* rhombohedral ZrYN₂ (R-3m), dilute W solute: r²SCAN heat of solution of tungsten on the zirconium sublattice 1.45 eV, enthalpy of solution of W substituting for Zr at the solubility limit 1.45 eV, volume change per W atom substituting for Zr -5.4 Å3
* rhombohedral TlIn₇As₈F₄₈ (R-3): r²SCAN net magnetization 0.00 μB per atom
* orthorhombic Ni₃Pr₂Ge₅ (Ibam): PBEsol (remark: 4f levels left out) calculated electronic band gap 0.00 eV
* tetragonal ordered GaSb₀.₇₅As₀.₂₅ (I-42m): r2SCANh calculated smallest direct gap 0.92 eV, density ρ 5.53 g/cm3, energy relative to competing phases 18 meV/atom; vs experimental value: GaSb0.75As0.25 (alloy, F-43m): band gap = 0.68 eV (polycrystal, 300 K, optical)
* HfTaC2 (R-3m), (10-14) surface: PET-MAD, on structures that it relaxed and DFT didn't (remark: on (10−14), with the saddle 0.34 eV below the gas) MLIP activation barrier Ea for H₂O dissociation from the gas phase at MLIP-optimized geometries 0.00 eV
* monoclinic IrNi₃Ge₄ (Pm), (111) facet, no spin: r²SCAN γ_surf 1.47 J m-2
* triclinic CrAg₈Sb₇S₈ (P1): r2SCAN+rVV10 modulus of rigidity 11 GPa, elastic modulus 29 GPa
* triclinic ordered CaZr₀.₇₅Ti₀.₂₅O₃ (P-1): HSE06 calculated smallest direct gap 4.62 eV, calculated Eg (with SOC) 4.61 eV, density ρ 4.51 g/cm3, energy relative to competing phases 13 meV/atom
* tetragonal W₃Ta₅ (P4/mmm), (113) facet: r2SCAN+rVV10 electron work function 4.08 eV
* Li12Pa3NbSe16 (C2): r²SCAN calculated electronic band gap 1.44 eV
* rhombohedral GaTlF₆ (R-3), (01-15) facet: r2SCAN+rVV10 (remark: about 0.8 eV less on a face of like energy) electron affinity (semilocal DFT) 7.45 eV, ionization potential (semilocal DFT) 11.06 eV
* SrAl2Si2 (P-3m1): r²SCAN net magnetization 0.00 μB per atom
* tetragonal InHg₂AgTe₄ (I-42m), (001) facet: HSE06, as a correction to r2SCAN+rVV10 IP (HSE06, most stable facet) 5.11 eV, EA (HSE06) 4.53 eV
* EuO (Fm-3m): r2SCAN+rVV10 volume per atom 15.8 Å³/atom; vs experimental value: volume = 17.01 Å³/atom (diffraction)
* orthorhombic Rh₂CaO₄ (Pnma): r²SCAN density ρ 6.79 g/cm3, energy relative to competing phases -45 meV/atom, E_coh 5.14 eV per atom
* Gd3ZnO (Pm-3m): r²SCAN maximum local moment m_max 7.04 μ_B, μ_0M_s 0.00 T, absolute DOS spin polarization at EF 0.00 %, energy change from FM to the most stable non-FM ordering -15 meV per magnetic atom